Q: What does MACE-MPA-0 (machine-learned potential) give for W2MoSi6 [C2/m] ((010) in-plane biaxial strain of -1%) (remark: without LO-TO splitting)?
A: The highest zone-center phonon frequency is 411 cm-1.

Q: What does MACE-MPA-0 (machine-learned potential) give for CoAl [P3m1]?
A: The volume is 12.9 Å³/atom.

Q: What does GW (G0W0@PBE) give for lithium hydride [Fm-3m] ((111) in-plane biaxial strain of -1%)?
A: The theoretical band gap is 4.81 eV.

Task: estimate the DFT-PBE result for molybdenum mononitride [P6_3/mmc] (uniaxially strained by -4.5% along [0001]).
Answer: theoretical band gap 0.00 eV
Measurements on unstrained MoN (hexagonal, ordered, P63mc) find a band gap of 0 eV (a metal, no gap).

Task: estimate the DFT-PBE result for CaSrCrBiSe6 [F-43m].
Answer: formation energy -0.60 eV/atom

Q: What does PET-MAD-S 1.6 (machine-learned potential) give for silica [Ima2] (uniaxially strained by +0.75% along [100])?
A: The energy relative to the unstrained cell is 0.061 meV/atom and the uniaxial stress, positive in tension is 0.165 GPa.

Q: What does PBE0 give for Sr2TiSnO6 [Fm-3m] (remark: doubtful: the k-points may have missed a band edge, or a crossing of bands)?
A: The theoretical band gap is 5.46 eV.

Task: estimate the DFT-r2SCAN result for rock salt lutetium monosulfide [Fm-3m].
Answer: formation energy -2.13 eV/atom
Experiment gives it a formation enthalpy of -2.159 eV/atom (powder, 298 K, Knudsen effusion mass spectrometry with Gibbs-Duhem integration).

Task: estimate the DFT (LDA) result for LaPd2Ge2 [I4/mmm] (remark: doubtful: it includes the strain energy of another functional's geometry).
Answer: formation energy -0.87 eV/atom

Q: What does DFT-PBE give for GaB3P4 [P-43m]?
A: The formation energy is -0.20 eV/atom.

Task: estimate the vdW-DF result for PdNiSi2 [Pmn2_1].
Answer: density of states within about 0.2 eV of the Fermi level 0.333 states/eV per atom

Q: What does DFT (LDA) give for cubic calcium zirconate?
A: The volume is 13.4 Å³/atom.
Experimentally, CaZrO3 (Pm-3m) has a volume of 12.99 Å³/atom (diffraction).

Q: What does revPBE give for FePd3 [Pm-3m] (in the FeNi3 lattice)?
A: The net magnetic moment is 0.98 μB/atom.
Measurements on unstrained FePd3 (phase not stated) find a saturation moment per atom of 1.09 μB (atomically ordered, extrapolated to 0 K and infinite field, magnetic induction).

Task: estimate the TPSS result for IrInBi [F-43m].
Answer: theoretical band gap 0.00 eV

Q: What does DFT-PBE give for HfZr2O6 [Immm]?
A: The bulk modulus is 240 GPa.

Task: estimate the DFT-PBE result for Al4P3Bi [Amm2].
Answer: formation energy -0.35 eV/atom

Task: estimate the DFT-PBE result for an ultrathin sheet of hafnium pentatelluride (in-plane ε_xx = ε_yy = +1.5%).
Answer: energy relative to the unstrained cell 3.675 meV/atom and mean in-plane stress, positive in tension 0.969 N/m

Task: estimate the DFT-PBE result for ZrTaNbN3 [C2].
Answer: lattice constant a 5.463 Å, lattice constant b 9.561 Å, lattice constant c 3.152 Å, density 10.04 g/cm³ and mean distance to the nearest neighbour 2.213 Å

Task: estimate the SevenNet-0 (machine-learned potential) result for B2 LaZn.
Answer: bulk modulus 50 GPa

Task: estimate the PET-OMat-S+D3(BJ) (machine-learned potential) result for Na2CoGaO4 [C2/m].
Answer: bulk modulus 130 GPa

Task: estimate the DFT-r2SCAN result for L1₂-ordered Pt3Ag (remark: without LO-TO splitting).
Answer: highest zone-center phonon frequency 198 cm-1

Task: estimate the DFT-PBEsol result for NaMn4O8 [R-3m].
Answer: formation energy -1.81 eV/atom

Q: What does MACE-MPA-0 (machine-learned potential) give for PdNi3GeSi3 [Pm]?
A: The bulk modulus is 149 GPa.

Q: What does CHGNet 0.3.0 (machine-learned potential) give for Th2SbN2 [I4/mmm] (-3% biaxial strain in the (001) plane) (remark: without LO-TO splitting)?
A: The highest zone-center phonon frequency is 422 cm-1.